* Lu$_3$Sc$_5$Se [P$\bar{6}$2m, no. 189]: PET-OMat-S (machine-learned potential) elastic constant C44 37.61 GPa, Poisson's ratio (Hill average) 0.258, longitudinal speed of sound in a polycrystal 3.849 km/s, transverse speed of sound in a polycrystal 2.197 km/s, elastic Debye temperature 249.2 K
* L12 Ni$_3$Pd [Pm$\bar{3}$m, no. 221]: r²SCAN elastic constant C44 112.3 GPa, largest spin moment on one atom 0.865 μB, Poisson's ratio (Hill average) 0.310, longitudinal speed of sound in a polycrystal 5.691 km/s, transverse speed of sound in a polycrystal 2.984 km/s, elastic Debye temperature 437.3 K
* Ta2WN3 [P-6]: PET-OMAD-S (machine-learned potential) elastic constant C44 193.9 GPa, Poisson's ratio (Hill average) 0.281, longitudinal speed of sound in a polycrystal 6.044 km/s, transverse speed of sound in a polycrystal 3.337 km/s, elastic Debye temperature 497.3 K
* GaN: SevenNet-l3i5 (machine-learned potential) elastic constant C44 82.78 GPa, Poisson's ratio (Hill average) 0.271, Vickers hardness (empirical estimate) 14.32 GPa, longitudinal speed of sound in a polycrystal 7.132 km/s, transverse speed of sound in a polycrystal 4.000 km/s, elastic Debye temperature 583.4 K [experiment: C44 105 GPa (wurtzite, single crystal, bulk), Poisson's ratio 0.18 (single crystal, 298 K), microindentation hardness 10.2 GPa (wurtzite), longitudinal speed of sound 7.799 km/s (single crystal, average of measured single-crystal elastic constants), transverse speed of sound 4.444 km/s (single crystal, average of measured single-crystal elastic constants), Debye temperature 600 K (298 K)]
* ordered NiZr$_{0.5}$Ti$_{0.5}$O$_3$ [R3, no. 146]: SevenNet-l3i5 (machine-learned potential) elastic constant C44 58.43 GPa, Poisson's ratio (Hill average) 0.334, longitudinal speed of sound in a polycrystal 6.780 km/s, transverse speed of sound in a polycrystal 3.385 km/s, elastic Debye temperature 507.7 K
* ordered HgS$_{0.25}$Se$_{0.5}$Te$_{0.25}$ [P3m1, no. 156], fixed Cd$_4$SSe$_2$Te cell: PBE elastic constant C44 10.37 GPa, Poisson's ratio (Hill average) 0.382, longitudinal speed of sound in a polycrystal 2.885 km/s, transverse speed of sound in a polycrystal 1.261 km/s, elastic Debye temperature 135.8 K
* SnPbSi6 [R3m]: GFN1-xTB (tight binding) elastic constant C44 13.92 GPa, Poisson's ratio (Hill average) 0.368, longitudinal speed of sound in a polycrystal 3.910 km/s, transverse speed of sound in a polycrystal 1.784 km/s, elastic Debye temperature 205.8 K
* CdCoO$_2$ [R3m, no. 160]: MACE-MPA-0 (machine-learned potential) (remark: not the ground state) elastic constant C44 11.49 GPa, Poisson's ratio (Hill average) 0.412, longitudinal speed of sound in a polycrystal 4.966 km/s, transverse speed of sound in a polycrystal 1.917 km/s, elastic Debye temperature 265.9 K